DFT results

1. hexagonal AlNi<sub>3</sub>U<sub>2</sub> (P6<sub>3</sub>/mmc), ε_[11-20] = +2.4%, uniaxial: v2-sregTM magnetic moment 0.52 μB per atom
2. rhombohedral SnNi<sub>5</sub> (R32), AFM stacking of FM (10-10) layers: HSE06 magnetic moment 0.00 μB per atom
3. CoPd4Zn (P4/mmm), at 6 GPa: HSE06 magnetic moment 0.48 μB per atom
4. cubic PtEu<sub>2</sub> (Fm-3m): r2SCAN magnetic moment 4.72 μB per atom
5. rhombohedral WMn<sub>3</sub>O<sub>6</sub> (R-3), -1.5% [11-20] uniaxial strain, lateral dimensions fixed: LDA+U+SOC (remark: not the ground state) magnetic moment 1.50 μB per atom
6. trigonal Ni<sub>2</sub>Co<sub>5</sub>Mn<sub>3</sub> (P3m1), at the lattice parameters of Mn<sub>3</sub>Co<sub>5</sub>Pd<sub>2</sub>: r2SCAN (remark: doubtful) magnetic moment 2.07 μB per atom
7. trigonal InAu<sub>2</sub>PdCo (P3m1), ε_[0001] = +2%, uniaxial: r2SCAN magnetic moment 0.00 μB per atom
8. ScTi2NiO6 (R3): revTPSS magnetic moment 0.10 μB per atom
9. monoclinic Cu<sub>2</sub>Pd<sub>8</sub>Fe (C2/m), +2% (001) biaxial strain: r2SCAN magnetic moment 0.51 μB per atom
10. Tl2CuMnCl6 (C2/m), spins 120° spiral: LDA magnetic moment 0.00 μB per atom
11. rhombohedral ReF<sub>6</sub> (R-3), at the lattice parameters of MnF<sub>6</sub>: r2SCAN+D3(BJ) magnetic moment 0.14 μB per atom
12. tetragonal CuC<sub>4</sub>N<sub>6</sub> (P4<sub>2</sub>/mnm): DD-RSH-CAM magnetic moment 0.09 μB per atom
13. MnCo2Ge (Fm-3m), -2% biaxial strain in the (111) plane: HSE06 magnetic moment 1.32 μB per atom; vs lab value: unstrained MnCo2Ge (Fm-3m): saturation moment per atom = 1.278 μB (saturation magnetisation)
14. trigonal Cu<sub>2</sub>Ni<sub>3</sub>Pt (P-3m1): MVS magnetic moment 0.41 μB per atom
15. tetragonal GaFe<sub>8</sub>C<sub>4</sub> (I4/m), at the lattice parameters of Fe<sub>8</sub>GaN<sub>4</sub>: r2SCAN magnetic moment 1.02 μB per atom
16. L10 PtNi (P4/mmm): HSE06 magnetic moment 0.73 μB per atom; vs lab value: Ni0.5Pt0.5 (alloy, Fm-3m): saturation moment per atom = 0.22 μB (average moment per atom)